{"formula": "Ti₁₀Zn₈AlGa", "sg": "I4/mmm, no. 139", "xc": "r2SCAN+SOC", "calculated bandgap [eV]": 0.00}
{"formula": "MgIr₂Pb₂", "sg": "Pmmn, no. 59", "case": "cell parameters taken from MgIr₂Sn₂", "xc": "r2SCAN+rVV10+SOC", "calculated bandgap [eV]": 0.00}
{"formula": "fluorite-type GeO₂", "xc": "HSE06+D3(BJ)", "calculated bandgap [eV]": 1.10, "experimental value": "GeO2 (rutile, P42/mnm): band gap 4.68 eV (10 K, optical absorption)"}
{"formula": "Co₂Ni₂GeSi", "sg": "P4mm, no. 99", "xc": "HSE06", "calculated bandgap [eV]": 0.00}
{"formula": "LaCoIn₅", "sg": "P4/mmm, no. 123", "case": "+1.5% [100]/[001] shear strain", "xc": "r²SCAN", "calculated bandgap [eV]": 0.00}
{"formula": "C40 CrSi2", "sg": "P6222", "case": "-0.5% uniaxial strain along [0001]", "xc": "HSE06", "calculated bandgap [eV]": 1.22, "experimental value": "unstrained CrSi2 (P6222): band gap 0.35 eV"}
{"formula": "TiMoTaC3", "sg": "P3m1", "case": "-2% uniaxial strain along [0001]", "xc": "M11-L", "calculated bandgap [eV]": 0.00}
{"formula": "SrGe₂I₆", "sg": "C2/m, no. 12", "case": "+2% (001) biaxial strain, out-of-plane dimension fixed", "xc": "r2SCAN+rVV10", "calculated bandgap [eV]": 2.44}
{"formula": "ScSiGeTaO₈", "sg": "I4̄m2, no. 119", "case": "+2.4% (001) biaxial strain, out-of-plane dimension fixed", "xc": "PBEsol", "calculated bandgap [eV]": 3.59}
{"formula": "Fe₁₃Co₂", "sg": "C2/m, no. 12", "xc": "HSE06", "calculated bandgap [eV]": 0.00}
{"formula": "InAlB₂N₄", "sg": "I4̄2m, no. 121", "xc": "v2-sregTM", "calculated bandgap [eV]": 2.88}
{"formula": "CdZrF₆", "sg": "R3̄, no. 148", "xc": "PBE0", "calculated bandgap [eV]": 8.96}